Calculated properties

## Hf<sub>3</sub>SiC in Cmcm, no. 63
mTASK results
computed E<sub>gap</sub>: 0.0 eV

## corundum-type Mg<sub>4</sub>Ta<sub>2</sub>O<sub>9</sub> in P-3c1, no. 165, at 12 GPa
MS1 results
computed E<sub>gap</sub>: 4.7 eV

## In<sub>3</sub>S<sub>4</sub> in Fd-3m, no. 227
HSE12s results
computed E<sub>gap</sub>: 0.0 eV

## Mn5Co in Amm2
HSE06 results
computed E<sub>gap</sub>: 0.0 eV

## Mg<sub>3</sub>P<sub>2</sub>O<sub>8</sub> in Cmce, no. 64, ε<sub>biax</sub> = -1% in the (001) plane
HSE06 results
computed E<sub>gap</sub>: 7.2 eV

## 3R-niobium disulphide in R3m, no. 160, uniaxially strained by +2% along [11-20]
LDA results
computed E<sub>gap</sub>: 0.0 eV
expt.: unstrained NbS2 (phase not stated): band gap = 0 eV (a metal, no gap)

## FeRh<sub>2</sub>In in Fm-3m, no. 225
LDA results
computed E<sub>gap</sub>: 0.0 eV

## MoRh<sub>4</sub>Cu in I422, no. 97
PBEsol results
computed E<sub>gap</sub>: 0.0 eV

## MgMoN2 in R-3m
PBEsol+DMFT results
computed E<sub>gap</sub>: 0.0 eV

## BaLa2Nb2O9 in I4/mmm
HSE06 results
computed E<sub>gap</sub>: 2.9 eV

## carbon ditelluride (CTe<sub>2</sub>) in Pbcn, no. 60, at 0.5 GPa
evGW0@r2SCAN results
computed E<sub>gap</sub>: 1.9 eV

## Fe7Sn in I4/mmm
HSE06 results
computed E<sub>gap</sub>: 0.0 eV

## TaCoNiGa in P4<sub>2</sub>/mmc, no. 131
HSE12s results
computed E<sub>gap</sub>: 0.0 eV

## VRuCoPt in Pmmm, no. 47
PBEsol results
computed E<sub>gap</sub>: 0.0 eV

## Cd<sub>2</sub>Sn<sub>5</sub>S<sub>7</sub> in R3m, no. 160
PBEsol results
computed E<sub>gap</sub>: 0.2 eV

## MoTa<sub>2</sub>Nb<sub>4</sub> in C2/m, no. 12
PBEsol results
computed E<sub>gap</sub>: 0.0 eV

## In<sub>3</sub>GaAl<sub>2</sub>As<sub>6</sub> in Cm, no. 8, biaxially strained by +2.4% in the (001) plane, cell otherwise fixed
HSE06 results
computed E<sub>gap</sub>: 0.9 eV

## Mg<sub>2</sub>Y<sub>3</sub> in P4/mmm, no. 123, at 1.5 GPa
optPBE-vdW results
computed E<sub>gap</sub>: 0.0 eV

## Cs2Ag2HfS4 in C222
HLE17 results
computed E<sub>gap</sub>: 3.2 eV

## Hg<sub>4</sub>Sn<sub>4</sub>PNAs<sub>6</sub> in P1, no. 1
HSE06 results
remark: doubtful: the k-points may have missed a band edge, or a crossing of bands
computed E<sub>gap</sub>: 0.2 eV

## NaScTe2 in P63/mmc
HSE06 results
computed E<sub>gap</sub>: 1.3 eV
expt.: NaScTe2 (R-3m): band gap = 1.2 eV (powder, optical absorption)

## Mn<sub>4</sub>NiIn<sub>5</sub> in P4/mmm, no. 123
LDA results
computed E<sub>gap</sub>: 0.0 eV

## YGeTaO<sub>6</sub> in P-31m, no. 162
HSE06 results
computed E<sub>gap</sub>: 4.4 eV

## chalcopyrite magnesium silicon arsenide in I-42d, no. 122
r2SCAN0 results
computed E<sub>gap</sub>: 2.7 eV
expt.: optical gap = 1.83 eV (at an unstated temperature)

## CdZn4S2Se3 in Imm2
BLYP+U results
computed E<sub>gap</sub>: 1.3 eV

## Sn<sub>2</sub>SeTe in Pmn2<sub>1</sub>, no. 31
LDA results
computed E<sub>gap</sub>: 0.4 eV

## MgIn<sub>2</sub>Se<sub>2</sub>Te<sub>2</sub> in C2, no. 5, biaxially strained by -3.6% in the (001) plane, cell otherwise fixed
DD-r2SCANH results
computed E<sub>gap</sub>: 2.2 eV

## Zn2HgSSe2 in Cmc21
HSE06 results
computed E<sub>gap</sub>: 1.7 eV

## Cs4Mg2Cd2Sb3As in Fmm2, at 2 GPa
PBE0-1/3 results
computed E<sub>gap</sub>: 2.0 eV

## AlGa<sub>3</sub>P<sub>2</sub>As<sub>2</sub> in Cm, no. 8
HSE06@PBE results
computed E<sub>gap</sub>: 2.0 eV

## Sc2CuGa3 in P3m1
LDA results
computed E<sub>gap</sub>: 0.0 eV

## V<sub>2</sub>NbGa<sub>2</sub> in P4/mbm, no. 127, uniaxially strained by -1.6% along [110]
HSE06 results
computed E<sub>gap</sub>: 0.0 eV